Computed values

tetragonal PbTiO3 in P4mm; MACE-MPA-0 (machine-learned potential); volume 14 Å³/atom; vs expt.: volume 12.63 Å³/atom (diffraction)
SrCaIr2O6 in Amm2, 1 + 1 superlattice; SevenNet-l3i5 (machine-learned potential); volume 12 Å³/atom
RhSiS in #14; MACE-MPA-0 (machine-learned potential); volume 16 Å³/atom
CaNi2GeSi in P4/nmm; DFT-HSE06; volume 16 Å³/atom
tetragonal perovskite KNbO$_{3}$; WC; volume 13 Å³/atom; vs expt.: volume 12.98 Å³/atom (diffraction)
ordered Al$_{0.5}$Ga$_{0.5}$N in #160, 1 + 1 superlattice; DFT-PBEsol; volume 11 Å³/atom
La$_{4}$MgAgPb$_{2}$ in #123, 1 + 1 superlattice; AM05; volume 30 Å³/atom
Nb$_{4}$FeCu in #125, 1 + 1 superlattice; SevenNet-l3i5 (machine-learned potential); volume 16 Å³/atom
NiPtGe4 in P21212, 2 + 2 superlattice; DFT-r2SCAN; volume 17 Å³/atom
IrRh$_{2}$Ga$_{3}$ in #123; PET-OMat-S (machine-learned potential); volume 14 Å³/atom
Er$_{2}$BiSe in #166; DFT-r2SCAN (remark: doubtful: the cells may be in different spin or electronic states, so their differences needn't come from the stated change); volume 28 Å³/atom
ZrTiPt$_{2}$Si$_{4}$ in #12, 2 + 2 superlattice; DFT-HSE06; volume 16 Å³/atom